CaMg2Bi2 (P-3m1), +3% uniaxial strain along [0001], other dimensions held by r²SCAN → wavenumber of the lowest-lying optical phonon at the Brillouin zone centre (negative if imaginary) 56.22 cm⁻¹
In3GaSe4 (P3m1) by PET-OMat-S+D3(BJ) (machine-learned potential) → bulk modulus B 28 GPa
tetragonal intermetallic MgCu2 (I4/mmm, No. 139) by WC → atomic volume 14 Å³ per atom; vs expt.: MgCu2 (Fd-3m): volume = 14.42 Å³/atom (diffraction)
rhombohedral BTO, (0001) in-plane biaxial strain of +3% by PET-MAD-S 1.6+D3(BJ) (machine-learned potential) → ΔE vs. the undeformed cell 20.61 meV/atom, average of the two in-plane principal stresses (tension taken as positive) 7.963 GPa
Zr8C3N5 (C2/m), C2/m order with 29% unlike pairs by WC → mean density of states in a window of roughly ±0.4 eV centred on EF 0.274 states/eV per atom
B1 hafnium mononitride by revTPSS → bulk modulus B 285 GPa; vs expt.: bulk modulus = 306 GPa (rock salt)
beta-silicon nitride (P63/m, No. 176), (11-20) in-plane biaxial strain of +1.6% by GGA-PBEsol (remark: without LO-TO splitting) → highest Γ-point phonon frequency 1015 cm⁻¹; vs expt.: unstrained Si3N4 (beta, P63/m): highest zone-centre phonon = 1045 cm⁻¹ (ceramic, 300 K, micro-Raman)
hexagonal aluminum diboride (P6/mmm, No. 191), (0001) in-plane biaxial strain of -4.5% by AM05 → calculated band gap Eg 0.0 eV
TaNbC2 (C2/m), C2/m order by revPBE → mean density of states in a window of roughly ±0.4 eV centred on EF 0.341 states/eV per atom
Zr2SSe3, ultrathin sheet by rev-vdW-DF2 → directionally averaged hole effective mass (harmonic mean) 0.200 m_0
hexagonal intermetallic RuPt (P-6m2, No. 187) by GGA-PBEsol → atomic volume 14 Å³ per atom
orthorhombic Cr2WMoN4 (chromium tungsten molybdenum nitride) (Pmm2, No. 25), (001) in-plane biaxial strain of +1.5% by GGA-PBE → mean density of states in a window of roughly ±0.2 eV centred on EF 0.548 states/eV per atom, DOS spin polarization near EF 40.36 %, largest on-site spin moment 1.638 μ_B
rhombohedral zinc silicon nitride (R3m, No. 160) by PET-MAD-S 1.6+D3(BJ) (machine-learned potential) → bulk modulus B 192 GPa
Cd3HgS4 (P3m1), -1% uniaxial strain along [11-20] by GGA-PBEsol → calculated band gap Eg 0.5 eV
monoclinic PbSi5 (lead silicide) (C2/m, No. 12), +3% biaxial strain in (010), no Poisson relaxation by GGA-PBEsol → ΔE vs. the undeformed cell 21.08 meV/atom, average of the two in-plane principal stresses (tension taken as positive) 4.562 GPa
SnSiO4 (Cmmm) by r²SCAN (remark: doubtful: it includes the strain energy of another functional's geometry) → formation energy -2.3 eV per atom
hexagonal tungsten mononitride (P63mc, No. 186), (0001) in-plane biaxial strain of +1% by r²SCAN → atomic volume 12 Å³ per atom; vs expt.: unstrained WN (P-6m2): volume = 10.23 Å³/atom (diffraction)
tetragonal WSeO6 (P4mm, No. 99) by SevenNet-l3i5 (machine-learned potential) → bulk modulus B 85 GPa
CoPtNi2Si4 (Pm), -1% biaxial strain in the (001) plane by GFN1-xTB (tight binding) (remark: doubtful: it relaxed to a cell whose proportions differ from the given one's by over 8%) → ΔE vs. the undeformed cell 1.505 meV/atom, average of the two in-plane principal stresses (tension taken as positive) -1.792 GPa
trigonal HfCrCN (P3m1, No. 156) by GGA-PBEsol → mean density of states in a window of roughly ±0.2 eV centred on EF 0.404 states/eV per atom, mean Fermi velocity ⟨vF⟩ 3.120 10⁵ m/s
D022 NbPd3, fixed NbAl3 cell by GGA-PBE → mean density of states in a window of roughly ±0.2 eV centred on EF 0.553 states/eV per atom, mean Fermi velocity ⟨vF⟩ 4.361 10⁵ m/s, free-carrier plasma energy averaged over all directions 4.517 eV, Drude plasma frequency for light polarized in the basal plane 5.126 eV, Drude plasma frequency for light polarized along c 2.944 eV, direction-averaged ρλ 12.01 10⁻¹⁶ Ω m²
hexagonal Ge3Si (P63mc, No. 186), +3% shear deformation between [0001] and [1-100] by GFN1-xTB (tight binding) (remark: without LO-TO splitting) → highest Γ-point phonon frequency 326 cm⁻¹
NbMoN2 (Imm2) by r²SCAN → formation energy -0.9 eV per atom
anatase TiO2 (I41/amd) by r2SCAN+rVV10 → calculated band gap Eg 2.5 eV; vs expt.: optical gap = 3.2 eV (the edge, not the first allowed direct transition, at room temperature, by optical absorption)
tetragonal Ba2S3 (barium sulfide) (I41md, No. 109) by GGA-PBEsol → electron effective mass m* 0.64 m_0
cubic Nb4Co7Ge6 (niobium cobalt germanide) (Im-3m, No. 229) by GGA-PBE (remark: doubtful: it includes the strain energy of another functional's geometry) → formation energy -0.3 eV per atom
gallium(II) sulfide, ultrathin sheet by GGA-PBEsol → IP 6.3 eV
CaFeSi2O6 (C2/c), no spin by AM05 (remark: doubtful: it includes the strain energy of another functional's geometry) → relative energy vs. the run started from ferromagnetic order 1029 meV per Fe atom
Ti (Im-3m) by r²SCAN (remark: doubtful: the cell is unstable against strain in DFT) → second-order elastic constant C11 88.55 GPa, second-order elastic constant C12 124.5 GPa, second-order elastic constant C44 44.46 GPa
orthorhombic Ti2N2FBr (Pmm2, No. 25) by SevenNet-0+D3(BJ) (machine-learned potential) → formation energy -1.9 eV per atom
hexagonal AlBNP (P-6m2, No. 187) by PBE+D3(BJ) (remark: doubtful) → static dielectric constant 16
L12 TiPd3 by PET-OMAD-S (machine-learned potential) → atomic volume 14 Å³ per atom; vs expt.: volume = 13.94 Å³/atom (diffraction)